Computed values

We ran LDA on CdPb2SSe2 [I4mm] ((001)-plane biaxial strain: -0.8%) and found that its computed energy band gap is 0.0 eV.
We ran SevenNet-0 (machine-learned potential) on BaHSI [P63mc] and found that its average volume per atom is 35 Å³ per atom.
In the lab, unstrained BeSiN2 (Pna21) shows a volume of 8.36 Å³/atom (diffraction). We ran r²SCAN on orthorhombic BeSiN2 [Pna21] (-0.5% biaxial strain in the (010) plane) and found that its average volume per atom is 8 Å³ per atom.
When Bi2OS2 [P4/nmm] is calculated with HSE06+D3(BJ), the conduction-band effective mass is 0.20 m0.
As measured, SiO2 (P3221) has a volume of 12.56 Å³/atom (298 K, diffraction). We ran GGA-PBEsol on SiO2 [Pnma] and found that its average volume per atom is 8 Å³ per atom.
When HfWZr2C4 [R-3m] is calculated with LDA (remark: doubtful: it includes the strain energy of another functional's geometry), the formation energy from the elements is -0.8 eV/atom.
When Rb2SCl4 [I4/mmm] is calculated with AM05, the C33 is 20.37 GPa, the C44 is 5.57 GPa, the Poisson's ratio (Voigt–Reuss–Hill average) is 0.255, the longitudinal sound speed in the polycrystalline material is 2.719 km s⁻¹, the polycrystalline transverse sound velocity is 1.559 km s⁻¹ and the Debye temperature from elastic constants is 158.9 K.
We ran GGA-PBEsol on Sr3Fe2O5 [Cmmm] and found that its formation energy from the elements is -2.1 eV/atom.
When Y2LaScS6 [C2/m] is calculated with SevenNet-0 (machine-learned potential), the formation energy from the elements is -2.0 eV/atom.
We ran r2SCAN+rVV10 on NiN4H6O4 [C2/m] (remark: doubtful: two programs disagree under rev-vdW-DF2) and found that its unit-cell parameter a is 7.160 angstrom and its lattice constant c is 4.394 angstrom.
When NbSi3C2Ge2 [P-4m2] is calculated with HSE, the computed energy band gap is 0.0 eV.
When Cs2SrClI3 [Immm] is calculated with r²SCAN, the Hill shear modulus is 5.21 GPa, the E_Hill is 13.79 GPa, the Poisson's ratio (Voigt–Reuss–Hill average) is 0.322, the longitudinal sound speed in the polycrystalline material is 2.354 km s⁻¹ and the polycrystalline transverse sound velocity is 1.205 km s⁻¹.
When Ti2N2S [Cmc21] (-1% uniaxial strain along [001]) is calculated with GGA-PBEsol, the lowest q = 0 optical phonon frequency ν_opt (minus sign if imaginary) is 66.17 cm⁻¹, the one-third of the trace of the high-frequency dielectric tensor is 8.081 and the directionally averaged long-wavelength refractive index is 2.843.
We ran r2SCAN+rVV10 on CdZnCu2La2 [P-3m1] and found that its computed energy band gap is 0.0 eV.
We ran r²SCAN on Na5H4F [R-3m] ((0001) biaxial strain, ε_∥ = +1%, ε_⊥ = 0) and found that its conduction-band effective mass is 0.52 m0.
When Ba2GeO4 [I4/mmm] is calculated with LDA (remark: doubtful: it includes the strain energy of another functional's geometry), the formation energy from the elements is -2.8 eV/atom.